DFT results

In experiments on Pb2SiO4 (C2), the volume is 16.01 Å³/atom (diffraction). With DFT (r2SCAN), we obtain for lead orthosilicate (C2) a volume of 18 Å3/atom. With DFT (r2SCAN), we obtain for AuCu3-type YSn3 (Pm-3m) a volume of 26 Å3/atom. Calculations on YbPdIn<sub>2</sub> (Cmcm) with DFT (r2SCAN) yield a volume of 22 Å3/atom. In experiments on LaF3 (P-3c1), the volume is 13.74 Å³/atom (diffraction). Calculations on lanthanum fluoride (Pmmn) with DFT (r2SCAN) yield a volume of 13 Å3/atom. Calculations on BiSF (Pmn21) with vdW-DF-cx yield a volume of 18 Å3/atom. Calculations on Ca<sub>2</sub>Pd (Pnma) with DFT (r2SCAN) yield a volume of 27 Å3/atom. With DFT (r2SCAN), we obtain for Pt3Ge (I4/mcm) a volume of 15 Å3/atom. With DFT (r2SCAN), we obtain for Cs<sub>2</sub>Au (Cmcm) a volume of 70 Å3/atom. With r2SCAN+rVV10, we obtain for Cs2RbHgH4F (I4/mcm) a volume of 22 Å3/atom. With r2SCAN+rVV10, we obtain for Ba<sub>2</sub>ZrTiS<sub>6</sub> (P2<sub>1</sub>) (no spin) a volume of 24 Å3/atom. With DFT (r2SCAN), we obtain for LiSrP (P6<sub>3</sub>/mmc) a volume of 22 Å3/atom. Calculations on Ga2ZrS4 (P3m1) with r2SCAN+rVV10 yield a volume of 22 Å3/atom. With DFT (r2SCAN), we obtain for PdBe4Zn (F-43m) a volume of 10 Å3/atom. With DFT (r2SCAN), we obtain for SrPmAlO4 (I4mm) a volume of 12 Å3/atom. When Y2TeO6 (P212121) is measured, the volume is 13.08 Å³/atom (293 K, diffraction). With hybrid DFT (HSE06), we obtain for Y<sub>2</sub>TeO<sub>6</sub> (P321) a volume of 14 Å3/atom. Measurements on Cs2PtI6 (Fm-3m) find a volume of 38.59 Å³/atom (diffraction). With r2SCAN+rVV10, we obtain for cesium platinum iodide (I4/mmm) a volume of 40 Å3/atom.